Computed values

Compound & Space group & Case & Method & Remark & Highest phonon wavenumber at q = 0 (without LO–TO splitting) [cm^-1] & observed \\
\hline
HP1-silicon disulfide & - & under 2 GPa pressure & rVV10 & without LO-TO splitting & 575 & SiS2 (bulk chain structure of edge-sharing tetrahedra, Ibam) at ambient pressure: highest zone-centre phonon = 630 cm⁻¹ (Raman) \\
TaRh & Cmcm & - & MACE-MPA-0 (machine-learned potential) & without LO-TO splitting & 172 & - \\
Mg2NiN2 & C2/m & (001) biaxial strain, ε = +1.5% & PBEsol & without LO-TO splitting & 716 & - \\
ordered Ga0.25In0.75N & Pmn21 & - & PBEsol & without LO-TO splitting & 620 & - \\
γ-triphosphorus pentanitride & Imm2 & under 16 GPa pressure & r2SCAN & without LO-TO splitting & 1229 & - \\
MgCdSnS3 & P3m1 & - & r2SCAN+D3(BJ) & without LO-TO splitting & 303 & - \\
sulphur (S) & Cmme & under 1.5 GPa pressure & LDA & without LO-TO splitting & 729 & S (Fddd) at ambient pressure: highest zone-centre phonon = 477 cm⁻¹ (the highest of the modes with A_g symmetry, below 20 K, by vibrational spectroscopy) \\
MoNi5 & Cmmm & - & PBEsol & without LO-TO splitting & 274 & - \\